DFT results

1. SnSi5 (P3m1): PET-MAD-S 1.6 (machine-learned potential) wavenumber of the lowest-lying optical phonon at the Brillouin zone centre (negative if imaginary) 69.09 cm⁻¹
2. rhombohedral TaCu (#166): PET-OMat-S (machine-learned potential) wavenumber of the lowest-lying optical phonon at the Brillouin zone centre (negative if imaginary) 99.49 cm⁻¹
3. rhombohedral dicalcium nitride (Ca<sub>2</sub>N) (#166): r2SCAN+rVV10 wavenumber of the lowest-lying optical phonon at the Brillouin zone centre (negative if imaginary) 175.3 cm⁻¹
4. tetragonal zirconium dioxide, uniaxial ε_[001] = +3%, ε<sub>⊥</sub> = 0: PET-OMat-S (machine-learned potential) wavenumber of the lowest-lying optical phonon at the Brillouin zone centre (negative if imaginary) 77.36 cm⁻¹
5. perovskite BaZrS3 (Pnma): DFT (r2SCAN) wavenumber of the lowest-lying optical phonon at the Brillouin zone centre (negative if imaginary) 50.37 cm⁻¹
6. Be3La2Sb4 (P-6m2): PET-MAD-S 1.6 (machine-learned potential) wavenumber of the lowest-lying optical phonon at the Brillouin zone centre (negative if imaginary) 26.05 cm⁻¹
7. Sr2BiNbO6 (P4/mmm): DFT (PBEsol) wavenumber of the lowest-lying optical phonon at the Brillouin zone centre (negative if imaginary) -209.7 cm⁻¹
8. cobalt blue (CoAl<sub>2</sub>O<sub>4</sub>), under biaxial strain of +2.4% in the (001) plane: rigid-ion Morse (force field) wavenumber of the lowest-lying optical phonon at the Brillouin zone centre (negative if imaginary) 180.7 cm⁻¹
9. tetragonal TiWRu<sub>2</sub> (#123): PET-OMat-S (machine-learned potential) wavenumber of the lowest-lying optical phonon at the Brillouin zone centre (negative if imaginary) 128.0 cm⁻¹
10. In4BSc3N8 (P3m1): PET-OMat-S (machine-learned potential) wavenumber of the lowest-lying optical phonon at the Brillouin zone centre (negative if imaginary) -311.0 cm⁻¹
11. tetragonal ScAlN<sub>2</sub> (#123), at 9 GPa: DFT (PBE) wavenumber of the lowest-lying optical phonon at the Brillouin zone centre (negative if imaginary) 202.3 cm⁻¹
12. orthorhombic KAlHf<sub>2</sub>O<sub>6</sub> (#38): SevenNet-0 (machine-learned potential) wavenumber of the lowest-lying optical phonon at the Brillouin zone centre (negative if imaginary) -51.19 cm⁻¹
13. trigonal antimony triiodide, at 4 GPa: PBE+D3(BJ) wavenumber of the lowest-lying optical phonon at the Brillouin zone centre (negative if imaginary) 44.54 cm⁻¹, mean electronic dielectric constant ε<sub>∞</sub> 10.65, zero-frequency electronic refractive index (directional average) 3.264 [measured: SbI3 (R-3) at ambient pressure: electronic permittivity 4.4 (along c), refractive index 2.78 (at 589 nm, 298 K)]
14. tetragonal Ba<sub>2</sub>SnMnO<sub>6</sub> (#123): SevenNet-l3i5 (machine-learned potential) (remark: not the ground state) wavenumber of the lowest-lying optical phonon at the Brillouin zone centre (negative if imaginary) -164.2 cm⁻¹
15. hcp copper: DFT (PBE) wavenumber of the lowest-lying optical phonon at the Brillouin zone centre (negative if imaginary) 98.67 cm⁻¹
16. wurtzite aluminum antimonide: WC wavenumber of the lowest-lying optical phonon at the Brillouin zone centre (negative if imaginary) 45.59 cm⁻¹